Computed values

## LaTlSSe in R3m, no. 160, (11-20) facet, 8.6 Å film
rMS-RPBEl results
calculated band gap: 2.27 eV

## Ba2TaAs3, (100)-oriented slab, about 13 Å thick (on the ordered crystal's own axes)
HSEsol results
remark: doubtful: this k-mesh is coarse for a metal
work function: 2.28 eV

## Mg2Hf2Ti in I4/mmm, no. 139
DFT (LDA) results
density of states within about 0.4 eV of the Fermi level: 0.771 states/eV per atom

## MgSc4C2S in P-6m2, no. 187
PET-OMat-S (machine-learned potential) results
lowest optical phonon at the zone centre (negative if imaginary): 77.04 cm⁻¹

## RuCo3Cu in R3m, no. 160
DFT-r2SCAN results
remark: doubtful: it includes the strain energy of another functional's geometry
formation energy: 0.16 eV/atom

## Hg3Se2Te in Cc, no. 9
DFT-HSE06 results
calculated band gap: 0.00 eV

## CdVO3 in Pnma, no. 62, (100) facet, 21.4 Å film
DFT-HSE06 results
magnetic moment: 0.20 μB/atom

## BaCuBi in P-6m2, no. 187, neutral vacancy on the bismuth sublattice, 24-atom cell, from the pure elements
optB88-vdW results
formation energy: 3.42 eV

## MgHfZrAg in P4mm, no. 99, (110) facet, 11.1 Å film
MACE-MPA-0 (machine-learned potential) results
surface energy: 1.30 J/m2

## DyRuAsO in P4/nmm
DFT-r2SCAN results
volume: 16.5 Å³/atom
experimental value: volume 16.20 Å³/atom (295 K, diffraction)

## Cu2SnTe3 in Cm, no. 8, tellurium-site selenium (next to 3 Cu and 1 Sn), 1 in 15
DFT-HSE06 results
substitution energy: -0.22 eV

## YZn2Ge2 in Cmcm, no. 63
DFT-PBEsol results
lowest optical phonon at the zone centre (negative if imaginary): 71.59 cm⁻¹

## Rb3LaCl6 in C2/m, (010) surface, 12.0 Å film
TM results
ionization potential: 7.05 eV

## Bi2AsTe in R-3m, neutral He interstitial, 32-atom cell, from the pure elements
DFT-r2SCAN results
formation energy: 0.90 eV

## Na2AcSbTe4 in P2/m, no. 10, neutral tellurium interstitial, 32-atom cell, from the pure elements
DFT-PBEsol results
formation energy: 0.41 eV

## CrAsTe in P2_13, no. 198, (001) facet, 12.5 Å film
PBEsol+DMFT results
largest lasting moment of a d shell in the paramagnet: 3.472 μB
largest instantaneous moment of a d shell: 3.675 μB

## Co2TeO3Cl2, oxygen-site selenium (site 2 of 2) in a sheet, 1 in 12
DFT-PBEsol results
calculated gap between filled and empty levels: 0.135 eV

## Ta3V3CrGa in R3, no. 146
DFT-HSE06 results
formation energy: 0.07 eV/atom

## Bi3PS3 in P21/m, (010) surface, 8.1 Å film
DFT (LDA) results
ionization potential: 4.99 eV

## Rb2NaHgF6 in Fm-3m, no. 225, mercury-site silver, 1 in 4
DFT (LDA) results
remark: doubtful: the average over energy may be far from the value at the Fermi level itself, and can even change the other way
density of states within about 0.4 eV of the Fermi level: 0.482 states/eV per atom

## BaSr2Pd in Cmcm, no. 63, strontium-site sodium, 1 in 12
DFT (LDA) results
density of states within about 0.4 eV of the Fermi level: 0.601 states/eV per atom

## Zn6S5Te in R3, no. 146, sulfur-site chlorine (site 3 of 3), 1 in 20
DFT-r2SCAN results
substitution energy: 1.87 eV

## Sr2Ag2NiO2Se2 in I4/mmm, no. 139, neutral vacancy on the silver sublattice, 36-atom cell
DFT-PBEsol results
density of states within about 0.4 eV of the Fermi level: 0.674 states/eV per atom
spin polarisation near the Fermi level: -26.85 %

## LaPtSbO6 in P312, no. 149
DFT-PBEsol results
bulk modulus: 147 GPa

## wurtzite MgS in P63mc, (11-20) surface, 18.1 Å film
HSEsol results
ionization potential: 7.20 eV

## TiSn3S4Te4 in C2/m, no. 12, neutral tellurium interstitial, 36-atom cell
r²SCAN+D3(BJ) results
density of states within about 0.4 eV of the Fermi level: 0.382 states/eV per atom

## Ba3NiRu2Ir3Sb5As in P1, no. 1
DFT-HSE06 results
remark: doubtful: it includes the strain energy of another functional's geometry
formation energy: -0.61 eV/atom

## TiCuB in Cmcm, no. 63, (001) facet, 6.0 Å film
PET-OMAD-S (machine-learned potential) results
surface energy: 2.92 J/m2

## bismuth selenide in R-3c, no. 167, (0001) facet, 13.0 Å film
DFT-PBEsol results
calculated smallest direct gap: 1.019 eV
experimental value: bulk Bi2Se3 (tetradymite, R-3m): band gap 0.27 eV (298 K)

## cobalt monogermanide in Pnma, no. 62, (100) facet, 10.7 Å film
DFT-HSE06 results
remark: doubtful: it includes the strain energy of another functional's geometry
surface energy: 0.24 J/m2

## IrRuRh3Pt2 in Cm, no. 8
DFT-PBEsol results
longitudinal speed of sound in a polycrystal: 5.683 km/s
transverse speed of sound in a polycrystal: 3.199 km/s
elastic Debye temperature: 440.1 K

## IrSn2 in Fm-3m, no. 225, (311) facet, 9.6 Å film
optB86b-vdW results
density of states within about 0.2 eV of the Fermi level: 0.620 states/eV per atom